Calculated properties

In2Bi (No. 187) by r2SCAN -> density of states within about 0.4 eV of the Fermi energy 0.446 states/eV per atom
HfTa3C4 (No. 221), B_C center (next to 6 Ta), substituted fraction x = 1/16 by PBE (remark: doubtful) -> density of states within about 0.4 eV of the Fermi energy 0.296 states/eV per atom
VAlO3 (R3c), Sn substituting for V, 1 in 8 by PBE (remark: doubtful) -> density of states within about 0.4 eV of the Fermi energy 0.469 states/eV per atom, electron spin polarization in an energy window around EF 99.99 %
Si3C (No. 44) by PBEsol -> density of states within about 0.4 eV of the Fermi energy 0.170 states/eV per atom, VRH shear modulus G 73.12 GPa, Young's modulus E in the Hill approximation 185.1 GPa, ΔE_mix vs. P63/mmc Si and P63/mmc C 122.9 meV per atom, VRH Poisson's ratio 0.266, Vickers hardness (empirical model) 11.04 GPa
Ba2IrO4 (No. 139), neutral V_O center (next to 2 Ir), periodic cell with 35 atoms by r2SCAN+D3(BJ)-ATM -> density of states within about 0.4 eV of the Fermi energy 0.480 states/eV per atom
Ir2PtNiSi4 (No. 6) by PBE+rVV10L -> density of states within about 0.4 eV of the Fermi energy 0.248 states/eV per atom
Ti3C2Ge MAX phase by PBEsol -> density of states within about 0.4 eV of the Fermi energy 0.299 states/eV per atom
NbTaTi2Si4 (No. 47), Ge_Si center (site 2 of 2), substituted fraction x = 1/16 by PBEsol -> density of states within about 0.4 eV of the Fermi energy 0.511 states/eV per atom
Ni (Fm-3m) by PBEsol -> density of states within about 0.4 eV of the Fermi energy 1.522 states/eV per atom, electron spin polarization in an energy window around EF -66.34 %, maximum site-projected spin moment 0.636 μ_B, direction-averaged ωp 7.205 eV, orientation-averaged ρλ product 3.906 10⁻¹⁶ Ω m² [measured: ordered moment 0.62 μB (for Ni, neutron scattering), plasma energy 4.9 eV; Ni (Fm-3m): product of resistivity and mean free path 18.3 10⁻¹⁶ Ω m² (film, 295 K, by Fuchs' model, Fuchs-Sondheimer fit of resistivity against thickness)]
Li (P-3m1), Ga substituting for Li, 1 in 72 by PBE -> density of states within about 0.4 eV of the Fermi energy 0.459 states/eV per atom
Cd2TeSe (No. 123) by PBEsol (remark: doubtful) -> density of states within about 0.4 eV of the Fermi energy 0.279 states/eV per atom
Ta2SSe3 (No. 156), As_Se center (site 3 of 3), substituted fraction x = 1/12 by LDA (remark: doubtful) -> density of states within about 0.4 eV of the Fermi energy 0.654 states/eV per atom